{"compound": "α-molybdenum trioxide", "system": "shear strain of +3.6% between the [010] and [100] directions", "method": "DFT-LDA", "mean electron effective mass [electron masses]": 0.72}
{"compound": "wurtzite boron nitride", "system": "(0001)-plane biaxial strain: -2.4%", "method": "revPBE+D3", "energy relative to the unstrained cell [meV/atom]": 24.76, "mean in-plane stress, positive in tension [GPa]": -29.33}
{"compound": "Mn6Cd2CN", "space_group": "P4/mmm", "method": "DFT-LDA", "remark": "doubtful: it includes the strain energy of another functional's geometry", "formation energy [eV per atom]": 0.11}
{"compound": "In2BAs3", "space_group": "P3m1", "method": "GGA-PBEsol", "density [g/cm³]": 5.543, "mean distance to the nearest neighbour [Å]": 2.359, "lattice constant a [Å]": 4.001, "lattice constant c [Å]": 10.05, "mean distance from the B site to its 4 nearest neighbours [Å]": 2.302}
{"compound": "MgNiO2", "space_group": "C2/m", "system": "(001)-plane biaxial strain: -0.75%", "method": "PET-OMat-S (machine-learned potential)", "volume [Å³ per atom]": 9.4}
{"compound": "BaInO2I", "space_group": "Cmcm", "method": "HSE", "calculated smallest direct gap [eV]": 3.873}
{"compound": "thorium monosulfide", "space_group": "Fm-3m", "method": "MACE-MPA-0 (machine-learned potential)", "bulk modulus [GPa]": 114, "observed": "bulk modulus 145 GPa (high-pressure X-ray diffraction)"}
{"compound": "HfGeSi2O8", "space_group": "Pm", "method": "MACE-MPA-0 (machine-learned potential)", "remark": "without LO-TO splitting", "highest zone-center phonon frequency [cm⁻¹]": 871}
{"compound": "Pb5SnSe6", "space_group": "P2/m", "system": "(010)-plane biaxial strain: -0.8%", "method": "GFN1-xTB (tight binding)", "energy relative to the unstrained cell [meV/atom]": 1.847, "mean in-plane stress, positive in tension [GPa]": -1.467}
{"compound": "PHF2", "space_group": "P212121", "system": "(001)-plane biaxial strain: +2%", "method": "PBE0@PBE", "calculated smallest direct gap [eV]": 5.147}
{"compound": "CuZnSn2O6", "space_group": "R3", "system": "under 4 GPa", "method": "GGA-PBEsol", "net magnetic moment [μB per atom]": 0.10}
{"compound": "BaAgFeF6", "space_group": "P-31c", "method": "PBE+U", "lattice constant a [Å]": 5.920, "lattice constant c [Å]": 10.59}